First-principles data

[DFT (PBEsol)] CoPt2Ni5 (space group I4/mmm), +1.5% uniaxial strain along [001], other dimensions held: net magnetic moment μ = 0.7 μB/atom
[WC] CrPd5As (space group P4/mmm, no. 123) (remark: not the ground state): electronic DOS in a window of about ±0.2 eV centered on the Fermi energy = 0.808 states/eV per atom, spin polarization near the Fermi level = 82.12 %, maximum local spin moment = 3.107 μ_B
[DFT (PBEsol)] Co7Al2 (space group P-3m1, no. 164), spins ferromagnetic: electronic DOS in a window of about ±0.4 eV centered on the Fermi energy = 1.259 states/eV per atom, spin polarization near the Fermi level = -69.79 %, maximum local spin moment = 1.633 μ_B
[rMS-RPBEl] CeSi (space group Pnma, no. 62): net magnetic moment μ = 0.5 μB/atom [experiment: saturation moment per atom = 0.875 μB (orthorhombic FeB-type, single crystal)]
[HSE06 hybrid DFT] EuCuSF (space group P4/nmm, no. 129), +1% uniaxial strain along [001]: net magnetic moment μ = 1.8 μB/atom
[HSE06+D3] ordered BBr1.5I1.5 (space group Pm, no. 6), at 6 GPa: d_max from I to its first coordination shell = 2.091 Å, dilatation ΔV/V = -34.94 %
[PET-OMat-S (machine-learned potential)] PuZn2 (space group Fd-3m, no. 227): cell volume per atom = 19 Å³/atom [experiment: volume = 19.47 Å³/atom (diffraction)]
[HSE06 hybrid DFT] Ba2MnZnO2SeS (space group P3m1), spins ferromagnetic: net magnetic moment μ = 0.6 μB/atom
[r2SCAN meta-GGA] Ru2CoSn (space group F-43m, no. 216), on the lattice of Fe2CoSn: electronic DOS in a window of about ±0.2 eV centered on the Fermi energy = 0.570 states/eV per atom, average band velocity magnitude at E_F = 4.085 10⁵ m/s, spin polarization near the Fermi level = -6.47 %, maximum local spin moment = 1.738 μ_B
[DFT (PBEsol)] MgBeMn2Te4 (space group Cm): lattice parameter along the a axis = 7.303 Å, lattice constant b = 4.280 Å, c lattice constant = 14.63 Å, density = 4.821 g/cm^3, average nearest-neighbor distance = 2.586 Å, β (conventional cell) = 100.1 deg
[DFT (PBEsol)] CuPt4Ni3 (space group I4/mmm, no. 139): net magnetic moment μ = 0.4 μB/atom
[PET-OMat-S (machine-learned potential)] In7NSb6 (space group R3m): cell volume per atom = 34 Å³/atom